First-principles data

compound & symmetry & case & method & remark & result \\
\hline
CaLuAlO4 & Pnma & - & an estimate of Ce³⁺'s light (r²SCAN+U ΔSCF and a learned potential's force constants) & - & predicted Stokes shift ΔS of the Ce³⁺ activator 0.47 eV; est. emission FWHM per band (Ce³⁺ doublet, 300 K) 287 meV \\
WTi$_{6}$Sc$_{2}$N$_{9}$ & R3m & neutral vacancy on the N sublattice (VN), nitrogen-rich environment & r2SCAN & - & ΔE$_{f}$ 1.01 eV \\
Th$_{5}$LaK$_{2}$O$_{11}$N & P2$_{1}$/m & - & a calculation of effective masses (r²SCAN on HSE06's structure, without spin-orbit coupling) & or more & maximum directional electron effective mass 50 m0; hole effective mass in the heaviest direction 50 m0 \\
Al$_{2}$CdAs$_{2}$Te & Cmc2$_{1}$ & - & r2SCAN & - & ρ$_{calc}$ 4.65 g/cc; cohesive energy 3.26 eV/atom \\
Au$_{3}$CuLu$_{3}$CaSi$_{4}$ & P6$_{3}$/mmc & - & r2SCAN & - & enthalpy of formation -0.75 eV/atom \\
TlPbCdBr5 & P21/c & - & r²SCAN+rVV10 & - & modulus of elasticity in shear 8 GPa; tensile modulus 20 GPa \\
Sn$_{2}$Ru$_{2}$Zr$_{3}$ & I4/mmm & spin-restricted & r2SCAN & - & volume 20.6 Å3/atom \\
AlNbO3 & Cm & (011) surface & r2SCAN & - & surface energy σ 1.84 J/m^2 \\
KIr3B2 & P-3c1 & - & r²SCAN+rVV10 & - & volume 21.9 Å3/atom \\
MgZnAl2GeTe3 & Pmc21 & - & HSE06 & - & enthalpy of formation -0.54 eV/atom \\
Cu$_{5}$S$_{3}$(0001) slab & P6$_{3}$/mmc & - & r2SCAN & - & surface energy σ 0.10 J/m^2 \\
Na$_{3}$LiC$_{4}$O$_{8}$ & P1 & - & HSE06 & - & computed bandgap 5.09 eV \\